First-principles data

Within PBEsol, the (010) surface of Ag2GeS3 in Cmc21 (10.4 Å film) is found to have a surface energy per unit area of 0.27 J/m2.
Within PBE+D3(BJ), a freestanding sheet of HfSnS2Se2 in P2/m, #10 (1-layer slab) is found to have a formation enthalpy of -0.81 eV/atom.
Within MACE-MPA-0 (machine-learned potential), CoNiGeSi in Pmc21, #26 (remark: without LO-TO splitting) is found to have a highest-frequency Γ mode without LO–TO splitting of 344 cm-1.
A sheet of 2H-TaS2 in P63/mmc (1 layer) was studied in WC, where its calculated band-gap energy equals 0.00 eV.
A freestanding sheet of indium monosulfide (InS) in P-6m2, #187 (1-layer slab) was studied in r²SCAN+D3(BJ), where its EA equals 4.33 eV.
B2 FeCo in Pm-3m was studied in r2SCAN, where its volume per atom equals 11.4 A^3/atom. When it is measured, the volume is 11.66 Å³/atom (diffraction).
Within PBEsol, ZnIn3Al6 in P1, #1 is found to have a formation enthalpy of 0.11 eV/atom.
A (010)-oriented surface of Ba2LaTaO6 in C2/m, #12 (12.1 Å thick film) was studied in PBE, where its ionisation energy equals 4.52 eV.
A (11-20)-oriented surface of AuAg in R-3m, #166 (7.3 Å thick film) was studied in PBE, where its work function Φ equals 4.55 eV.
Ge7Si5 in C2, #5 was studied in r2SCAN, where its formation enthalpy equals 0.01 eV/atom.
Within rVV10, a (10-10)-oriented surface of hafnium nitride (HfN) in P63/mmc, #194 (8.2 Å thick film) is found to have a work function Φ of 4.11 eV. In the lab, HfN (Fm-3m) shows a work function of 3.7 eV.
Within revPBE, a (010)-oriented surface of Mn3S2Se in Immm, #71 (4.9 Å thick film) is found to have a magnetic moment of 2.05 μB/atom.
Within PBEsol, Ti substituting for Mo in HfMo2 in Fd-3m (1 in 16) is found to have an average DOS within approximately ±0.4 eV of the Fermi level of 0.622 states/eV per atom.
Within MS2, a (001)-oriented surface of scheelite-type PWO (8.9 Å thick film) is found to have an ionisation energy of 7.06 eV.
Within PET-OMat-S (machine-learned potential), YRe2GeC in Cmcm is found to have a formation enthalpy of -0.30 eV/atom.
Within AM05, a neutral vacancy on the S sublattice (VS) in barium disulfide (BaS2) in C2/c, #15 (supercell of 24 atoms, under sulfur-rich conditions) (remark: doubtful: it includes the strain energy of another functional's geometry) is found to have an energy of formation of 1.13 eV.
Within PBE, TaNb2CN2 in Immm, #71 is found to have an average DOS within approximately ±0.2 eV of the Fermi level of 0.420 states/eV per atom.
Within PBEsol, the (11-20) surface of Pb5S4Se in R-3m (6.3 Å film) is found to have an average nearest-neighbor distance of 2.744 Å, a slab thickness between the outermost nuclei of 4.162 Å and a smallest interatomic separation of 2.629 Å.
A (001)-oriented surface of ordered Sc0.6Ga0.4N in C2/m, #12 (19.7 Å thick film) was studied in PBE (remark: doubtful: it includes the strain energy of another functional's geometry), where its surface energy per unit area equals 1.76 J/m2.
A (100)-oriented surface of ordered Cd0.2Hg0.8Te in I-4m2, #119 (9.4 Å thick film) was studied in PBEsol+D3, where its surface energy per unit area equals 0.36 J/m2.
A neutral P vacancy (site 1 of 3) in In6P5As in C222 (24-atom cell, from the pure elements) was studied in PET-OMat-S (machine-learned potential), where its energy of formation equals 2.10 eV.
Within PBEsol, HfZrAl6 in I4mm is found to have an average DOS within approximately ±0.2 eV of the Fermi level of 0.282 states/eV per atom.
Within PBEsol, KRbY2Cd2As4 in Cm, #8 is found to have a directional harmonic mean hole mass ⟨1/mh*⟩⁻¹ of 0.377 m_e and a mixing enthalpy with respect to Cmc21 RbYCdAs2 and Cmc21 KYCdAs2 of 0.547 meV atom⁻¹.
A (10-10)-oriented surface of Pb3STe2 in P-3m1, #164 (3.9 Å thick film) was studied in PBE, where its surface energy per unit area equals 0.43 J/m2.
Within PBEsol, a neutral vacancy on the Nb sublattice (VNb) in ordered Ta0.5Nb0.5Co2 in F-43m, #216 (24-atom simulation cell) is found to have an average DOS within approximately ±0.4 eV of the Fermi level of 1.430 states/eV per atom and a DOS spin polarization near EF of -11.02 %.
A neutral vacancy on the Ir sublattice (VIr) in A15 Nb3Ir (32-atom simulation cell) was studied in r2SCAN, where its average DOS within approximately ±0.4 eV of the Fermi level equals 0.773 states/eV per atom.
Within PBEsol, a neutral vacancy on the Sn sublattice (VSn) (next to 6 Au) in Au5CuSn6 in C2/m, #12 (36-atom supercell, referenced to the pure elements) is found to have an energy of formation of 1.42 eV.
Within PET-OMat-S (machine-learned potential), RuIrCo3 in Cm, #8 is found to have a bulk modulus of 152 GPa.
A neutral vacancy on the Al sublattice (VAl) (site 2 of 3) in ordered In0.5Al1.5O3 in R3, #146 (40-atom supercell, referenced to the pure elements) was studied in PET-OMat-S (machine-learned potential), where its energy of formation equals 11.65 eV.
ordered Zr0.2Ti0.8N in C2/m, #12 was studied in PET-MAD-S 1.6 (machine-learned potential), where its formation enthalpy equals -1.96 eV/atom.
Within r2SCAN, neutral interstitial H (H_i) in indium (In) in R-3m, #166 (27-atom supercell, referenced to the pure elements) is found to have an energy of formation of 0.87 eV.
Within PET-MAD-S 1.6 (machine-learned potential), TaTi4C5 in R-3m, #166 is found to have a formation enthalpy of -1.01 eV/atom.